hexagonal La-Pd-Ga compound LaPdGa (P-6m2, #187) was studied in PBEsol, where its elastic Debye temperature equals 168.2 K.
B8 AlP (at 2 GPa) was studied in PBEsol (remark: without LO-TO splitting), where its highest zone-center phonon equals 444 cm⁻¹.
Within HSE06, hexagonal strontium cadmium silicide SrCdSi (P6<sub>3</sub>/mmc, #194) (on the lattice of SrAgSi) is found to have a calculated band gap of 0.00 eV.
Within HSE12, La2NiO2 (I4/mmm) (on the lattice of La2NiN2) is found to have a lowest optical phonon at the zone centre (negative if imaginary) of 99.74 cm⁻¹.
Within HISS, hexagonal calcium telluride CaTe (P6<sub>3</sub>/mmc, #194) (remark: without LO-TO splitting) is found to have a highest zone-center phonon of 255 cm⁻¹.
Within MGGAC, K3RbFr2H6 (Cm, monoclinic) (remark: doubtful) is found to have an electron effective mass of 0.54 electron masses.
Within PET-OMat-S (machine-learned potential), rhombohedral indium gallium aluminum nitride In<sub>3</sub>GaAlN<sub>5</sub> (R3m, #160) (-1.5% biaxial strain in the (10-10) plane) is found to have an energy relative to the unstrained cell of 5.569 meV/atom and a mean in-plane stress, positive in tension of -4.234 GPa.
Within PET-OMat-S (machine-learned potential), InGa3BBi5 (R3m) is found to have a shear modulus (Hill average) of 16.34 GPa, a Young's modulus (Hill average) of 42.69 GPa, an elastic constant C11 of 57.44 GPa, an elastic constant C12 of 25.08 GPa, an elastic constant C13 of 23.71 GPa and an elastic constant C33 of 72.19 GPa.
Ti3Cu (Pm-3n) was studied in PET-OMAD-S (machine-learned potential), where its shear modulus (Hill average) equals 53.28 GPa, its Young's modulus (Hill average) equals 138.1 GPa, its elastic constant C11 equals 189.1 GPa, its elastic constant C12 equals 75.03 GPa, its elastic constant C44 equals 50.92 GPa and its Poisson's ratio (Hill average) equals 0.296.
Within r²SCAN, trigonal AlB<sub>5</sub>N<sub>6</sub> (P3m1, #156) (+1.5% biaxial strain in the (0001) plane) is found to have a strain normal to the (0001) plane of -0.251 %.
Within HSE06, LaMoN3 (Pmc21) is found to have a density of 6.720 g/cm³, a mean distance to the nearest neighbour of 1.954 Å, a lattice constant a of 3.749 Å, a lattice constant b of 5.922 Å, a lattice constant c of 6.164 Å and a mean distance from Mo to its 6 nearest neighbours of 2.130 Å.
trigonal scandium indium tungsten oxide ScInW<sub>2</sub>O<sub>8</sub> (P-3m1, #164) was studied in HSE12s, where its calculated band gap equals 4.79 eV.
Within r²SCAN-L, triclinic AuInTeSe (P1, #1) is found to have a volume of 30.2 Å³ per atom.
Within HSE06, orthorhombic Hf-Zr-Rh-Ga compound HfZr<sub>2</sub>Rh<sub>6</sub>Ga<sub>3</sub> (Immm, #71) (at 2.5 GPa) is found to have a calculated band gap of 0.00 eV.
tetragonal Zr-Mg-Al compound Zr<sub>8</sub>MgAl (P4/m, #83) was studied in PBEsol, where its elastic constant C33 equals 113.0 GPa, its elastic constant C44 equals 59.36 GPa, its Poisson's ratio (Hill average) equals 0.311, its longitudinal speed of sound in a polycrystal equals 4.872 km/s, its transverse speed of sound in a polycrystal equals 2.550 km/s and its elastic Debye temperature equals 305.5 K.
rhombohedral ZnSiN<sub>2</sub> (R-3m, #166) was studied in PET-OMat-S+D3(BJ) (machine-learned potential), where its volume equals 8.6 Å³ per atom.
Within HSE06, orthorhombic Al<sub>4</sub>CO<sub>4</sub> (Cmc2<sub>1</sub>, #36) (+0.75% uniaxial strain along [001]) (remark: without LO-TO splitting) is found to have a highest zone-center phonon of 918 cm⁻¹.
Within MACE-MPA-0 (machine-learned potential), Al2B3As3Sb2 (Imm2) (at 4 GPa) (remark: doubtful: it relaxed to a cell whose proportions differ from the given one's by over 8%) is found to have a volume of 18.2 Å³ per atom.
cubic K-Na-Ba-Sn compound KNaBaSn (F-43m, #216) was studied in AM05, where its hole mass (harmonic mean over directions) equals 0.469 m_e.
tetragonal Ti<sub>2</sub>SiGeO<sub>8</sub> (I-4m2, #119) was studied in HSE06, where its volume equals 10.0 Å³ per atom.
rhombohedral Mo<sub>2</sub>Si<sub>3</sub>C<sub>5</sub> (R3m, #160) (-0.5% uniaxial strain along [0001]) was studied in PBEsol, where its density of states within about 0.2 eV of the Fermi level equals 0.341 states/eV per atom, its energy relative to the unstrained cell equals 0.357 meV/atom and its uniaxial stress, positive in tension equals -2.091 GPa.
tetragonal sodium potassium chloride NaK<sub>2</sub>Cl<sub>3</sub> (I4/mmm, #139) was studied in DD-r²SCANH, where its calculated smallest direct gap equals 8.703 eV.
Ba2AgAuO4 (C2/m) was studied in PBEsol, where its electron effective mass equals 0.62 electron masses.
Within r²SCAN, tetragonal magnesium tin selenide Mg<sub>3</sub>SnSe<sub>4</sub> (P4/mmm, #123) is found to have a volume of 22.5 Å³ per atom.
hexagonal Mo-Ni compound MoNi<sub>3</sub> (P6<sub>3</sub>/mmc, #194) was studied in PBEsol, where its phonon-limited resistivity at 300 K equals 30.1 μΩ cm.
Within HISS, rhombohedral Ba-Ga compound BaGa (R-3m, #166) (-1.5% uniaxial strain along [11-20]) is found to have an energy relative to the unstrained cell of 1.345 meV/atom and a uniaxial stress, positive in tension of -0.802 GPa.
cubic Pt-Ag compound Pt<sub>7</sub>Ag (Fm-3m, #225) was studied in HSE06 (remark: doubtful: it includes the strain energy of another functional's geometry), where its formation energy equals -0.03 eV per atom.
As measured, CuAl2 (I4/mcm) has a volume of 14.96 Å³/atom (diffraction). CuAl2 (P2/m) was studied in r²SCAN, where its volume equals 14.1 Å³ per atom.
Within rVV10, rhombohedral Sc<sub>2</sub>SiGeS<sub>6</sub> (R3, #146) is found to have an elastic constant C33 of 39.99 GPa, an elastic constant C44 of 8.84 GPa and a Poisson's ratio (Hill average) of 0.263.
Within r²SCAN, monoclinic Mg<sub>2</sub>ZnAsClI<sub>2</sub> (Pm, #6) is found to have a mean electronic relative permittivity of 4.134 and a long-wavelength refractive index (mean over directions) of 2.033.
Within r²SCAN, monoclinic barium lanthanum oxide Ba<sub>3</sub>LaO<sub>4</sub> (C2/m, #12) is found to have a formation energy of -2.86 eV per atom.
Within PBEsol, tetragonal La-Sc compound LaSc<sub>4</sub> (I4/mmm, #139) (+2.4% uniaxial strain along [001]) is found to have a lattice constant a of 3.274 Å, a lattice constant c of 24.04 Å, a density of 4.109 g/cm³, a mean distance to the nearest neighbour of 3.240 Å, a shortest distance from Sc to its first shell of neighbours of 3.232 Å and a longest distance from Sc to its first shell of neighbours of 3.500 Å.